Simulation summary

formula	space group	case	theory	remark	result	observed
monoclinic YNbO$_4$	-	-	DFT (r2SCAN)	-	lattice constant a 7.084 Å; lattice constant b 10.98 Å; lattice constant c 5.093 Å	a = 7.645, b = 10.999, c = 5.317 Å (structure refinement by Weitzel & Schröcke, on the paper's own axes)
TaCr2	P63/mmc	-	optB88-vdW	-	density of states within about 0.4 eV of the Fermi level 0.989 states/eV per atom	-
BiSbS$_3$	P2$_1$/m	freestanding sheet, N = 2 layers	PBE+D3(BJ)	-	ionization energy 5.85 eV	-
zinc-blende InP	F-43m	(110) surface, 4.2 Å film	HSE06@PBE	-	ionization energy 5.76 eV	ionisation energy = 5.69 eV ((110) face, photoelectric threshold)
epsilon-FeSi	P213	neutral Si vacancy, 32-atom cell, Si-rich	DFT (PBEsol)	doubtful	formation energy 3.37 eV	-
Cu$_2$O	Pn$\bar{3}$m	(111) face, 10.0 Å thick	DFT (PBE)	-	surface energy 0.74 J/m²	-
ZnGeN2	P21/c	(010) surface, 6.4 Å film	DFT (r2SCAN)	-	ionization energy 6.01 eV	-
MoP	P$\bar{6}$m2	(11$\bar{2}$0) face, 8.1 Å thick	RPBE	-	calculated band gap 0.00 eV	bulk MoP (P-6m2): band gap = 0 eV (a metal, no gap)
Cd$_3$Se$_2$S	Cmc2$_1$	(010) face, 7.4 Å thick	HSE06@PBE	-	calculated band gap 2.23 eV	-
thortveitite-type In$_2$Ge$_2$O$_7$	C2/m	(110) face, 10.6 Å thick	optB86b-vdW	-	electron affinity 6.11 eV	-
FeCoNi	Imm2	-	MEAM (force field)	-	lowest optical phonon at the zone centre (negative if imaginary) 183.3 cm⁻¹	-
InN	-	(11$\bar{2}$0) face, 3.5 Å thick	PET-MAD-S 1.6 (machine-learned potential)	-	surface energy 1.27 J/m²	-